With HSE06, we obtain for Ga3Pd2RhLa3 [P-62m, No. 189] (remark: doubtful: it includes the strain energy of another functional's geometry) an energy of formation of -0.97 eV per atom. Calculations on Ag2MgSiS4 [Pmn21] (on the lattice of Ag2CdSiS4) with vdW-DF-C09 yield a calculated smallest direct gap of 1.647 eV. Calculations on Mo2Ag2O7 [P-1, No. 2] (+1% biaxial strain in the (100) plane) with GW (G0W0@r²SCAN) yield a calculated band gap of 3.56 eV. Measurements on unstrained Mo2Ag2O7 (P-1) find a band gap of 2.63 eV (diffuse reflectance). With AM05, we obtain for GaCrB2O6 [R-3, No. 148] (spins parallel) a net moment of 0.30 μB per atom. Calculations on C6H6N2OS2 [P21, No. 4] with HSE06+D3(BJ) (remark: doubtful) yield a mean electron mass of 7.75 electron masses. With PBEsol, we obtain for InGeTe2 [P4/mmm] a volume of 27.3 Å³ per atom. Calculations on PtHfSSe3 [Pm, No. 6] with MACE-MPA-0+D3(BJ) (machine-learned potential) yield a volume of 21.7 Å³ per atom. Calculations on Al5CoPt4 [P4/mmm, No. 123] (+3% shear strain between [001] and [100]) with LDA yield a density of states within about 0.2 eV of the Fermi level of 0.429 states/eV per atom. Calculations on TiCo2Mo [I4/mmm, No. 139] (at 10 GPa) with r2SCAN yield a lattice constant a of 3.743 Å, a lattice constant c of 6.970 Å, a density of 8.898 g/cm³, a mean distance to the nearest neighbour of 2.557 Å, a shortest distance from Co to its first shell of neighbours of 2.557 Å and a longest distance from Co to its first shell of neighbours of 2.647 Å. Calculations on Ti4Mn3Fe [I4/mmm] (I4/mmm order with 50% unlike pairs) with MACE-MPA-0 (machine-learned potential) yield a volume of 13.1 Å³ per atom. With HSE06, we obtain for Ag3AsS4 [Pmn21] (at 1 GPa) a volume of 22.5 Å³ per atom. Experimentally, Ag3AsS4 (Pmn21) at ambient pressure has a volume of 22.33 Å³/atom (diffraction). Calculations on CaSrN4 [C2, No. 5] (at 2 GPa) with r2SCAN yield a longest distance from N to its first shell of neighbours of 1.235 Å and a change in volume of -2.624 %. Calculations on TaRb2Br6 [Fm-3m, No. 225] with SCAN (remark: doubtful: it includes the strain energy of another functional's geometry) yield an energy of formation of -1.58 eV per atom. Calculations on LaB4C4 [P-6m2] (+1.2% biaxial strain in the (0001) plane) with PET-MAD-S 1.6 (machine-learned potential) yield an energy relative to the unstrained cell of 5.641 meV/atom and a mean in-plane stress, positive in tension of 5.631 GPa. With PET-OMAD-S (machine-learned potential), we obtain for SrCuPb [P63/mmc] (remark: doubtful: it relaxed to a cell whose proportions differ from the given one's by over 8%) an elastic constant C44 of 20.13 GPa, a Poisson's ratio (Hill average) of 0.367, a longitudinal speed of sound in a polycrystal of 2.588 km/s, a transverse speed of sound in a polycrystal of 1.188 km/s and an elastic Debye temperature of 132.4 K. Calculations on CaSrO4 [C2, No. 5] with PBEsol yield a bulk modulus of 87 GPa.